Calculated properties

crystal & space group & system & functional & remark & result & experiment \\
\hline
TiLa2ZnO6 & R-3 & - & r2SCAN & - & theoretical max. energy gap near EF 3.495 eV; theoretical energy gap between occupied and unoccupied states 3.495 eV & TiLa2ZnO6 (P21/c): band gap 3.9 eV (powder, diffuse reflectance) \\
Al7InN4P4 & Cm & - & PBEsol & - & theoretical max. energy gap near EF 0.425 eV; theoretical energy gap between occupied and unoccupied states 0.425 eV & - \\
LiGaSe2 & P-4m2 & - & PBEsol & - & theoretical max. energy gap near EF 1.261 eV; theoretical energy gap between occupied and unoccupied states 1.261 eV & LiGaSe2 (Pna21): band gap 3.13 eV (295 K, optical transmittance) \\
cadmium chromium sulfide & I41/amd & Cd-site Ga, 1 in every 4 substituted & LAK & doubtful: the moment doesn't fit the electron count, so bands are partly filled on this k-mesh & theoretical max. energy gap near EF 1.313 eV; theoretical energy gap between occupied and unoccupied states 0.000 eV & undoped CdCr2S4 (spinel, Fd-3m): optical gap 1.6 eV (300 K, approximate) \\
W4S7Se & P3m1 & As substituting for Se, 1 in 4 & PBE+D3(BJ) & - & theoretical max. energy gap near EF 0.687 eV; theoretical energy gap between occupied and unoccupied states 0.000 eV & - \\
orthorhombic antimony triselenide & Pnma & - & r²SCAN+D3(BJ) & - & theoretical max. energy gap near EF 1.142 eV; theoretical energy gap between occupied and unoccupied states 1.142 eV & band gap 1.15 eV \\
Ga2InP3 & P63mc & - & optB88-vdW & - & theoretical max. energy gap near EF 0.918 eV; theoretical energy gap between occupied and unoccupied states 0.918 eV & - \\
Ge3Si & P-1 & In substituting for Si, 1 in 8 & SCAN & - & theoretical max. energy gap near EF 0.287 eV; theoretical energy gap between occupied and unoccupied states 0.000 eV & - \\
Zn3CdS3Te & P3m1 & Te-site Se, 1 in every 4 substituted & HSE06@PBE & - & theoretical max. energy gap near EF 1.274 eV; theoretical energy gap between occupied and unoccupied states 1.274 eV & - \\
Ga6As5Sb & R3 & Ga-site Al (site 3 of 4), 1 in every 12 substituted & HSE06@PBE & - & theoretical max. energy gap near EF 1.021 eV; theoretical energy gap between occupied and unoccupied states 1.021 eV & - \\
ordered Sn0.5Ge0.5O2 & Pnc2 & - & HSE06 & - & theoretical max. energy gap near EF 3.198 eV; theoretical energy gap between occupied and unoccupied states 3.198 eV & - \\
HfSnO4 & Cmmm & - & PBEsol & - & theoretical max. energy gap near EF 2.292 eV; theoretical energy gap between occupied and unoccupied states 2.292 eV & - \\
lithium aluminum disulfide & P3m1 & Al-site Sn, 1 in every 9 substituted & r²SCAN0 & doubtful & theoretical max. energy gap near EF 1.700 eV & - \\
ordered In0.5Al0.5N & R3m & neutral antisite Al on the In sublattice, periodic cell with 28 atoms & PBE & - & theoretical max. energy gap near EF 0.990 eV; theoretical energy gap between occupied and unoccupied states 0.990 eV & In0.5Al0.5N (alloy, wurtzite, P63mc): optical gap 2.56 eV (film, sputtered on sapphire, degenerate n-type 10^20-10^21 cm-3, Burstein-Moss shifted) \\
SrAgN & P42/mmc & - & r2SCAN & - & theoretical max. energy gap near EF 0.226 eV; theoretical energy gap between occupied and unoccupied states 0.226 eV & - \\
2H-molybdenum diselenide & - & Mo-site Nb, 12.5% Nb-doped, under +3% (0001) epitaxial strain & LDA & doubtful & theoretical max. energy gap near EF 0.356 eV & undoped MoSe2 (2H, P63/mmc): band gap 1.1 eV (bulk, indirect) \\
SnSi2O6 & C2 & neutral Sn vacancy defect, periodic cell with 36 atoms & r²SCANh & doubtful & theoretical max. energy gap near EF 2.826 eV & - \\
magnesium telluride & Cmc21 & Te-site Bi, 1-in-16 doping, with +1.5% equibiaxial strain parallel to (10-10) & HSE06@PBE & - & theoretical max. energy gap near EF 1.620 eV; theoretical energy gap between occupied and unoccupied states 0.847 eV; total magnetization of the cell 1 μB; maximum local spin moment 0.200 μB & undoped MgTe (phase not stated): band gap 3.5 eV (approximate value) \\
MgZnCl4 & P-4m2 & - & HSE06 & - & theoretical max. energy gap near EF 5.734 eV; theoretical energy gap between occupied and unoccupied states 5.734 eV & - \\
ordered Sn0.5Ge0.5Se2 & I-4 & neutral Ge vacancy defect, +0.8% biaxial strain in the (001) plane, 30-atom supercell & PBEsol & - & theoretical max. energy gap near EF 1.113 eV; theoretical energy gap between occupied and unoccupied states 1.113 eV & - \\
InGaSeTe & R3m & neutral In vacancy, under +1% of biaxial strain in the (0001) plane (on the ordered crystal's own axes), 28-atom cell & PBE+D3(BJ) & - & theoretical max. energy gap near EF 0.273 eV; theoretical energy gap between occupied and unoccupied states 0.000 eV & - \\
zinc sulphide & Cmc21 & S-site As, 25% As-doped, under -1% (10-10) epitaxial strain & r2SCAN & - & theoretical max. energy gap near EF 0.980 eV; theoretical energy gap between occupied and unoccupied states 0.000 eV & undoped ZnS (phase not stated): band gap 3.54 eV (bulk) \\
AlInMgO4 & R3m & neutral O vacancy defect (next to 1 Al and 3 Mg), periodic cell with 28 atoms & PBE & - & theoretical max. energy gap near EF 1.369 eV; theoretical energy gap between occupied and unoccupied states 0.439 eV & - \\
Mg2SnSiN4 & I-4 & Al substituting for Sn, 1 in 4 & HSE06 & - & theoretical max. energy gap near EF 3.452 eV; theoretical energy gap between occupied and unoccupied states 0.000 eV & - \\